Calculated properties

When GaTe (C2/m) is measured, the formation enthalpy is -78 kJ/mol (298 K, calorimetry). We ran r²SCAN+D3(BJ) on alpha-GaTe and found that its formation energy is -0.42 eV/atom.

We ran DFT (r2SCAN) on orthorhombic ordered Ga0.2Al0.8Sb in Imm2, #44 and found that its ρ_calc is 4.449 g/cm3, its mean distance to the closest neighbouring atom is 2.668 angstrom, its unit-cell parameter a is 4.366 angstrom, its unit-cell parameter b is 21.81 angstrom, its c lattice constant is 6.164 angstrom and its avg. NN distance at the Sb site (4 neighbors) is 2.671 angstrom.

When tetragonal Br4 Cs1 Ge1 Rb1 in I4mm, #107 (+2% (110) biaxial strain, out-of-plane dimension fixed) is calculated with DFT-PBEsol (remark: without LO-TO splitting), the maximum zone-center phonon frequency (no LO-TO splitting) is 123 cm⁻¹.

When trigonal F6 Tl2 Zr1 in P-3m1, #164 (+2% isotropic strain within the (0001) plane) is calculated with GLLB-SC, the calculated lowest direct bandgap is 8.249 eV.

When orthorhombic ordered Ge0.25Sn0.625Si0.125 in Cmm2, #35 (+3% isotropic strain within the (001) plane) is calculated with DFT-PBEsol, the lowest optical-branch frequency at the BZ center (negative for an imaginary mode) is 41.75 cm⁻¹.

We ran DFT (LDA) on Sr2Cu in I4/mcm (on the lattice of Sr2Au) and found that its density of states within about 0.2 eV of the Fermi energy is 0.864 states/eV per atom.

We ran hybrid DFT (HSE06) on monoclinic Br1 Ca2 Cl2 O2 in C2/m, #12 and found that its formation energy is -1.82 eV/atom.

When tetragonal Au1 Ba1 Ga2 Si1 in I4mm, #107 is calculated with DFT (r2SCAN), the formation energy is -0.53 eV/atom.

Experimentally, unstrained WC (P-6m2) has a volume of 10.32 Å³/atom (diffraction). We ran SevenNet-0 (machine-learned potential) on hexagonal WC (+0.8% strain applied along the [0001] axis) and found that its volume is 10.6 Å³ per atom.

We ran DFT (LDA) on rhombohedral Al1 Bi1 Cd1 S1 in R3m, #160 and found that its volume is 27.1 Å³ per atom.

When trigonal Au1 In2 Pd2 in P3m1, #156 is calculated with hybrid DFT (HSE06), the density of states within about 0.2 eV of the Fermi energy is 0.342 states/eV per atom.

We ran DFT-PBEsol on cubic Li1 Rh1 Si1 Ti1 in F-43m, #216 and found that its formation energy is -0.83 eV/atom.